DFT results

Calculations on GaBP2 [P-4m2, No. 115] with DFT (PBE) yield a cell volume per atom of 15.9 A^3/atom.
With DFT (PBEsol), we obtain for SnSi5Ge6 [Cm, No. 8] a cell volume per atom of 22.5 A^3/atom.
With DFT (PBEsol), we obtain for CuO [P42/mmc] a cell volume per atom of 10.8 A^3/atom. Experimentally, CuO (C2/c) has a volume of 9.85 Å³/atom (diffraction).
Calculations on Ga4AlSb2As3 [Cm, No. 8] with r2SCAN meta-GGA yield a cell volume per atom of 25.1 A^3/atom.
With DFT (PBEsol), we obtain for VWSi4 (vanadium tungsten silicide) [Cmmm, No. 65] a cell volume per atom of 13.0 A^3/atom.
With PET-OMat-S (machine-learned potential), we obtain for CuNiZn2S8 [P-1] a cell volume per atom of 16.8 A^3/atom.
With SevenNet-l3i5 (machine-learned potential), we obtain for Fe2Pt8Co5Ni intermetallic [I-42m, No. 121] a cell volume per atom of 13.3 A^3/atom.
Calculations on L12 TiCo3 with DFT (PBEsol) yield a cell volume per atom of 11.1 A^3/atom. Experiment gives it a volume of 11.80 Å³/atom (diffraction).
With PBE+rVV10L, we obtain for ScSbGe2Se5 [P3m1, No. 156] a cell volume per atom of 24.3 A^3/atom.
Calculations on HfMoCN [P3m1, No. 156] with DFT (PBEsol) yield a cell volume per atom of 10.9 A^3/atom.
Calculations on CsCl-type TiZn with MACE-MPA-0 (machine-learned potential) yield a cell volume per atom of 15.5 A^3/atom.
With SevenNet-0 (machine-learned potential), we obtain for BaSrIn2O5 (barium strontium indium oxide) [Cm, No. 8] a cell volume per atom of 17.0 A^3/atom.
Calculations on Hf4TaNb3Re4 intermetallic [P2/m, No. 10] with DFT (PBE) yield a cell volume per atom of 18.7 A^3/atom.
With MACE-MPA-0 (machine-learned potential), we obtain for ScAlN2 (scandium aluminum nitride) [P-4m2, No. 115] a cell volume per atom of 12.5 A^3/atom.
With DFT (PBE), we obtain for KAg intermetallic [P4/mmm, No. 123] a cell volume per atom of 35.2 A^3/atom.
Calculations on InP (indium phosphide) [I-4m2, No. 119] with PET-OMat-S (machine-learned potential) yield a cell volume per atom of 26.5 A^3/atom. In the lab, InP (F-43m) shows a volume of 25.03 Å³/atom (diffraction).
Calculations on FePd [R-3m] with MEAM (force field) yield a cell volume per atom of 13.7 A^3/atom.
Calculations on L12 Fe3Pt with DFT (PBE) yield a cell volume per atom of 13.1 A^3/atom. As measured, it has a volume of 14.49 Å³/atom (diffraction).
Calculations on Si3Ge2Sn [Cm] with rev-vdW-DF2 yield a cell volume per atom of 24.0 A^3/atom.
Calculations on CuNbO3 (copper niobium oxide) [R-3c, No. 167] with r2SCAN meta-GGA yield a cell volume per atom of 11.0 A^3/atom. In experiments on CuNbO3 (C2/m), the volume is 13.54 Å³/atom (diffraction).
With DFT (PBEsol), we obtain for Hf2TiSiO8 [P2] a cell volume per atom of 11.8 A^3/atom.
Calculations on NbW2 [I4/mmm] with PET-OMAD-S (machine-learned potential) yield a cell volume per atom of 16.3 A^3/atom.
Calculations on SrPbTi2O6 (strontium lead titanium oxide) [I-42m, No. 121] with r2SCAN meta-GGA yield a cell volume per atom of 12.1 A^3/atom.
With non-SCC DFTB (tight binding), we obtain for alpha-quartz SiO2 a cell volume per atom of 12.3 A^3/atom. In experiments on it, the volume is 12.58 Å³/atom (298 K, diffraction).
Calculations on B2SbAs [R3m, No. 160] with DFT (PBEsol) yield a cell volume per atom of 15.8 A^3/atom.
With r2SCAN meta-GGA, we obtain for TaNbP2 (tantalum niobium phosphide) [Pc, No. 7] a cell volume per atom of 15.8 A^3/atom.
Calculations on Al4AsPSb2 [Pm, No. 6] with DFT (PBEsol) yield a cell volume per atom of 25.3 A^3/atom.
With DFT (PBEsol), we obtain for In2PSb [P3m1, No. 156] a cell volume per atom of 29.8 A^3/atom.
With rev-vdW-DF2, we obtain for NiAsSe3 [C2/m, No. 12] a cell volume per atom of 21.0 A^3/atom.
With DFT (PBEsol), we obtain for tetragonal NaNbO3 [P4/mbm] a cell volume per atom of 11.9 A^3/atom. In the lab, NaNbO3 (Pbcm) shows a volume of 11.88 Å³/atom (diffraction).
Calculations on CsKSnCl6 [F-43m] with DFT (PBEsol) yield a cell volume per atom of 29.1 A^3/atom.
Calculations on beta-W-type Nb3In with DFT-LDA yield a cell volume per atom of 17.7 A^3/atom. As measured, it has a volume of 18.64 Å³/atom (diffraction).